## niobium tungsten molybdenum sulfide (NbW₂MoS₈) (P3m1, trigonal)
GFN1-xTB (tight binding) results
remark: without LO-TO splitting
highest optical phonon frequency at Γ: 444 cm-1

## yttrium aluminum nitride (Y₃AlN₄) (Cmmm, orthorhombic)
HSE06@PBE results
computed bandgap: 1.56 eV

## Pb₂SeTe (R-3m, rhombohedral)
PBEsol results
crystal density: 8.369 g/cm3
mean nearest-neighbor separation: 3.102 angstrom
cell length a: 4.433 angstrom
unit-cell parameter c: 21.71 angstrom
Pb-site bond length averaged over the 6 nearest neighbours: 3.136 angstrom

## NaCl-type caesium iodide
LDA results
ν (Hill average): 0.322
longitudinal acoustic velocity (polycrystalline average): 2.271 km/s
polycrystalline transverse sound velocity: 1.163 km/s
Debye temperature from elastic constants: 103.6 K
experiment: CsI (CsCl structure, Pm-3m): longitudinal speed of sound = 2.212 km/s (polycrystal, derived from elastic constants and density, VRH average); CsI (CsCl type, Pm-3m): transverse speed of sound = 1.276 km/s (286 K, Hill average of single-crystal elastic constants, ultrasonic pulse); CsI (Pm-3m): Poisson's ratio = 0.265 (isotropic value compiled from measured elastic data), Debye temperature = 115 K (from elastic constants)